- Y4BSe3 (R-3m), (01-12) surface: DFT (r2SCAN) E<sub>surf</sub> 0.81 J m⁻²
- orthorhombic Bi1 Ge1 La1 (Cmcm), (111) face: DFT (r2SCAN) work function 3.64 eV
- AgAlTe2 (I-42d): the Wannier-Mott model (on r2SCAN's masses and permittivity) (remark: by the Wannier-Mott model) calculated exciton binding energy included in the optical gap 0.02 eV
- orthorhombic Ba1 Ge1 Hg1 Te4 (Ama2): derived from HSE06, and from the study of doping limits (r2SCAN+rVV10, against HSE06's band edges) energy difference between the n-type and p-type doping limits 1.03 eV
- rhombohedral Bi3 In1 Se6 (R3m): r2SCAN+rVV10 density ρ 7.18 g/cc, formation energy with respect to competing phases 4 meV atom⁻¹, cohesive energy 3.14 eV/atom
- hexagonal Ga2 Se1 Te1 (P-6m2): r2SCAN+rVV10 shear modulus 19 GPa, Young's modulus of elasticity 46 GPa
- hexagonal Sc1 Zr3 (P6<sub>3</sub>/mmc), (0001) face: BEEF-vdW, on RPBE's structures BEEF-vdW hydrogen adsorption energy E<sub>ads</sub> -0.99 eV
- tetragonal Si1 W1 (P4/nmm): DFT (r2SCAN) volume 14.0 Å³ per atom
- Mn2FePb3 (Cmmm), (041) surface: DFT (r2SCAN) E<sub>surf</sub> 0.80 J m⁻²
- Ba24Sc23InO60 (Pm): DFT (r2SCAN) density ρ 5.30 g/cc, formation energy with respect to competing phases 18 meV atom⁻¹, cohesive energy 6.29 eV/atom
- wadsleyite (Mg<sub>2</sub>SiO<sub>4</sub>) (Imma): G₀W₀@r2SCAN bandgap calculated with G0W0 8.40 eV [experiment: Mg2SiO4 (forsterite, Pnma): band gap = 8.4 eV (single crystal)]
- rhombohedral Cd1 Cl2 (R-3m), spin-restricted: r2SCAN+rVV10 calculated smallest direct band-gap energy E<sub>g</sub>,dir 4.33 eV [experiment: Cd1 Cl2 (R-3m): band gap = 6.4 eV (single crystal, near-normal-incidence reflectance)]
- half-Heusler TiPtSn (F-43m): r2SCAN+rVV10 formation energy from the elements -0.94 eV/atom
- CuZn2GaTe4 (I-42m), Zn on Ga's site: a hydrogen-like model (on r2SCAN's band mass) (remark: a hydrogen-like estimate) acceptor CTL w.r.t. VBM 0.04 eV, trap depth of the deepest defect level, relative to the nearest band edge 0.04 eV
- InGa3Sb4 (P-43m): the study of doping limits (r2SCAN+rVV10, against HSE06's band edges) n-type Fermi-level limit below E<sub>C</sub> -0.45 eV, p-type dopability limit above the valence band edge -0.75 eV, lower of the n-type and p-type doping limits -0.75 eV
- cubic Al1 Sb1 (F-43m): r2SCANh magnetization M 0.00 μ_B/atom
- orthorhombic Bi1 Er1 O3 (Ibca), spin-restricted: DFT (r2SCAN) formation energy from the elements -2.55 eV/atom
- CaC2-type BaO<sub>2</sub>, Cs<sub>Ba</sub>: the study of a defect (r2SCAN, against HSE06's band edges, with one trapped carrier's self-interaction removed) defect formation energy for a midgap Fermi level, minimized over the allowed atomic chemical potentials -0.04 eV
- orthorhombic Ni2 Se1 (Cmcm): DFT (r2SCAN) density ρ 6.78 g/cc, formation energy with respect to competing phases 50 meV atom⁻¹, cohesive energy 4.14 eV/atom, DOS(E<sub>F</sub>) 0.68 per eV per atom
- monoclinic O16 Ra1 Sm2 W4 (C2/c): hybrid DFT (HSE06) density ρ 7.46 g/cc, formation energy with respect to competing phases 14 meV atom⁻¹
- tetragonal Al1 Ca1 Pt2 Si1 (P4/nmm), (100) face: DFT (r2SCAN) E<sub>surf</sub> 1.16 J m⁻²
- Ba3U2N6 (I4/mmm): DFT (r2SCAN) formation energy from the elements -1.22 eV/atom
- orthorhombic Cs1 O6 Ta1 W1 (Imma): hybrid DFT (HSE06) calculated smallest direct band-gap energy E<sub>g</sub>,dir 4.33 eV
- hexagonal B1 Ge3 Ta5 (P6<sub>3</sub>/mcm), (11-20) face: DFT (r2SCAN) E<sub>surf</sub> 2.04 J m⁻²